First-principles data

Calculations on Hf3Mn2Ag (P4/mmm) with PBEsol yield a near-Fermi-level density of states (DOS, window half-width ≈ 0.2 eV) of 0.797 states/eV per atom. Calculations on ScGaGe (Cmcm) with PBEsol yield a formation energy of -0.60 eV per atom. With HSE12s, we obtain for Sc4ZrTaCo6 (I4/mmm) a near-Fermi-level density of states (DOS, window half-width ≈ 0.4 eV) of 0.422 states/eV per atom, a spin polarization near E_F of 17.42 % and a maximum site-projected spin moment of 1.812 μB. With HSE06+D3(BJ), we obtain for Ti4S4Se3Te (P3m1) a calculated energy band gap of 0.00 eV. With MVS, we obtain for Ag2HgSiSTe3 (Cm) a calculated energy band gap of 1.36 eV. Calculations on LaWN3 (C2/m) with HSE06 yield an avg. NN distance at the La site (7 neighbors) of 2.551 Å. With r²SCAN, we obtain for In2CdS4 (Fd-3m) a V/N of 23.3 Å³ per atom. Experimentally, it has a volume of 22.48 Å³/atom (diffraction). With r²SCAN, we obtain for Ta3Ir2PdGaAlIn (Pm) (+1.5% uniaxial strain along [001]) a calculated energy band gap of 0.00 eV. Calculations on Sr2LaRuO6 (P-1) with HSE06 yield a maximum site-projected spin moment of 2.226 μB. Calculations on Lu6TaO12 (R-3) with MACE-MPA-0 (machine-learned potential) yield a formation energy of -3.64 eV per atom. With PBEsol, we obtain for FeGaAl (Pmmm) a magnetic moment per atom of 0.00 μB/atom. With SevenNet-0 (machine-learned potential), we obtain for CuCdGaS3 (Cc) (P1 order with 71% unlike pairs) a shear modulus (VRH average) of 21.66 GPa, a Young's modulus E in the Hill approximation of 58.16 GPa, a highest Gamma-point phonon wavenumber of the calculated cell of 333.8 cm-1, a total energy with respect to the Cm-ordered phase of 1.327 meV atom⁻¹, a ν_H of 0.343 and a longitudinal acoustic velocity (polycrystalline average) of 4.516 km s⁻¹. With HSE06, we obtain for Mn3Fe2Ni2 (Imm2) (at 20 GPa) (remark: doubtful: the run may have ended in a false, metastable or unconverged electronic or spin state) a near-Fermi-level density of states (DOS, window half-width ≈ 0.2 eV) of 0.330 states/eV per atom, a spin polarization near E_F of -2.10 % and a maximum site-projected spin moment of 3.446 μB. With PBEsol, we obtain for W2Se3Te (P-6m2) (remark: doubtful) an electron band mass of 0.46 m0. With r²SCAN, we obtain for Nd3GeN (Pm-3m) a formation energy of -1.14 eV per atom. With r2SCAN+SOC, we obtain for Y3Ga2Al2N7 (R3m) (remark: doubtful: it includes the strain energy of another functional's geometry) a formation energy of -1.08 eV per atom. With rev-vdW-DF2, we obtain for ZrGeO4 (P4/nbm) a V/N of 10.4 Å³ per atom. Experiment gives ZrGeO4 (I41/a) a volume of 10.41 Å³/atom (diffraction). With PBEsol, we obtain for D019 Ni3In (-2.4% uniaxial strain along [0001]) a calculated energy band gap of 0.00 eV. Experiment gives unstrained Ni3In (P63/mmc) a band gap of 0 eV (a metal, no gap). Calculations on OsCl4 (Cmmm) (+1% biaxial strain in the (001) plane) with rev-vdW-DF2 yield a V/N of 23.6 Å³ per atom. Calculations on Ti2Nb2C3 (C2/m) (on the lattice of W2Nb2C3) with PBEsol yield a near-Fermi-level density of states (DOS, window half-width ≈ 0.2 eV) of 0.386 states/eV per atom. Calculations on AlGa3PAs2Sb (P1) with PET-OMAD-S (machine-learned potential) yield a formation energy of -0.29 eV per atom. With PBEsol, we obtain for YCuO3 (R-3c) a near-Fermi-level density of states (DOS, window half-width ≈ 0.2 eV) of 0.251 states/eV per atom. Calculations on orthorhombic CaZrO3 (Pnma) (+1.6% biaxial strain in the (010) plane) with SevenNet-l3i5+D3(BJ) (machine-learned potential) yield a strain energy per atom of 6.835 meV atom⁻¹ and a mean in-plane stress σ_∥ (positive = tensile) of 5.164 GPa. Calculations on Sn2MnTe4 (C2/m) (spins 120° spiral) with PBEsol yield a calculated energy band gap of 0.00 eV.